Computed values

Crystal & Space group & System & Method & Remark & Result & lab value \\
\hline
barium yttrium tantalate & Fm-3m & - & r²SCANh & - & unit-cell edge length a 8.442 Å & a = 8.435 Å (diffraction) \\
cesium tin(IV) iodide & Fm-3m & - & PBEsol, harmonic, on the crystal relaxed again in that & without LO-TO splitting & highest Γ-point phonon frequency 158 cm^-1 & - \\
rutile manganese(II) fluoride & - & structure relaxed with r2SCAN+D4 & HSE06 & on the structure from r²SCAN+D4 & high-frequency relative permittivity 2.30 & electronic permittivity = 2.25 (rutile, single crystal, along c, infrared reflectivity) \\
calcium titanium silicate & C2/c & - & AM05 & - & V/N 12 A^3/atom & volume = 11.43 Å³/atom (diffraction) \\